| Formula | Symmetry | System | observed | Theory | Atomic volume [Å³ per atom] |
|---|---|---|---|---|---|
| MgB₂ZrO₆ | R3̄ | -2.25% biaxial strain in the (0001) plane | - | PBE | 10.0 |
| ordered CdS₀.₁₂₅Te₀.₈₇₅ | Pmmm | - | - | PET-OMat-S (machine-learned potential) | 27.9 |
| Ge₂Si₅ | Cm | at 1 GPa | - | Tersoff (force field) | 20.5 |
| SrMn2BiO6 | I4mm | - | - | PBEsol | 11.4 |
| Ba2RuTaO6 | Fm-3m | - | - | MACE-MPA-0 (machine-learned potential) | 13.8 |
| InSb₃SeTe₅ | Pm | - | - | PET-OMat-S+D3(BJ) (machine-learned potential) | 30.2 |
| TiRuO₄ | Cmmm | - | - | PET-OMat-S (machine-learned potential) | 10.8 |
| AgBS₂ | R3m | - | - | PET-OMAD-S (machine-learned potential) | 15.8 |
| CdCl₂ (cadmium chloride) | R3̄m | - | volume = 24.94 Å³/atom (diffraction) | PET-MAD-S 1.6+D3(BJ) (machine-learned potential) | 24.7 |
| Mn₆SnBi | P6̄m2 | -2% biaxial strain in the (11-20) plane | - | PET-OMat-S (machine-learned potential) | 13.5 |
| In₂AgCu | P6̄m2 | - | - | PET-OMat-S (machine-learned potential) | 19.8 |
| AlBP₂ | C2/m | - | - | rev-vdW-DF2 | 15.8 |